Calculated properties

zinc-blende SiGe (space group F-43m) was studied in MACE-MPA-0 (machine-learned potential), where its cell volume per atom equals 21.7 Å³/atom.

Cd$_{4}$HgSTe$_{4}$ (space group #44) was studied in Stillinger-Weber (force field), where its cell volume per atom equals 31.9 Å³/atom.

CsK$_{3}$Ta$_{2}$Cl$_{12}$ (space group #115) was studied in PET-OMat-S (machine-learned potential), where its cell volume per atom equals 30.0 Å³/atom.

Within LAK, cubic Sr3AsBr3 (space group Pm-3m) is found to have a cell volume per atom of 35.5 Å³/atom.

Within MACE-MPA-0 (machine-learned potential), ZrTi2GeO8 (space group Pm) is found to have a cell volume per atom of 18.0 Å³/atom.

Within r2SCAN+D3(BJ), BiSbSeTe$_{2}$ (space group #12) is found to have a cell volume per atom of 32.0 Å³/atom.

LiAuSn (space group P63/mmc) was studied in PET-OMAD-S (machine-learned potential), where its cell volume per atom equals 18.8 Å³/atom. When it is measured, the volume is 19.01 Å³/atom (diffraction).

W2B (space group I4/mcm) was studied in PBEsol, where its cell volume per atom equals 12.1 Å³/atom. When W2B (I4/mcm) is measured, the volume is 12.26 Å³/atom (diffraction).

MnCoCuAl (space group #99) was studied in SevenNet-l3i5 (machine-learned potential) (remark: not the ground state), where its cell volume per atom equals 12.2 Å³/atom.

scheelite SrWO4 (space group I41/a) was studied in LDA, where its cell volume per atom equals 13.9 Å³/atom.

Ga$_{3}$B$_{3}$AsSb$_{5}$ (space group #8) was studied in PET-OMat-S (machine-learned potential), where its cell volume per atom equals 22.9 Å³/atom.

Within SevenNet-0 (machine-learned potential), MoCrC2 (space group P-3m1) is found to have a cell volume per atom of 9.7 Å³/atom.